Compound; Space group; Functional; Result; observed
Zn6SSe5; P3m1; PET-OMat-S (machine-learned potential); "GH 27.39 GPa; VRH-averaged elastic modulus E 70.77 GPa; elastic tensor component C11 94.79 GPa; elastic tensor component C12 41.69 GPa; elastic tensor component C13 31.34 GPa; elastic tensor component C33 112.0 GPa"; -
Si3GeN4O2; P1, triclinic; r²SCAN; "maximum phonon frequency at Γ (simulation cell) 1010 cm⁻¹; enthalpy of mixing ΔH_mix from the Cc end members Ge2N2O and Si2N2O 5.576 meV/atom"; -
In2Al3As2Sb3; R3m, rhombohedral; SevenNet-0 (machine-learned potential); cell volume per atom 30 Å³/atom; -
LuAlO3; P2_1/m, monoclinic; HSE; calculated band gap 5.9 eV; -
CoAs; Pnma, orthorhombic; HSE; calculated band gap 0.0 eV; band gap = 0 eV (metallic, no gap)
Zr2TiPd3Zn6; Imm2, orthorhombic; GGA-PBEsol; formation enthalpy -0.5 eV per atom; -
PtZn; P4/nmm, tetragonal; PET-MAD-S 1.6 (machine-learned potential); cell volume per atom 15 Å³/atom; PtZn (P4/mmm): volume = 14.40 Å³/atom (diffraction)
AgBiO2; C2/m, monoclinic; GGA-PBEsol; cell volume per atom 18 Å³/atom; -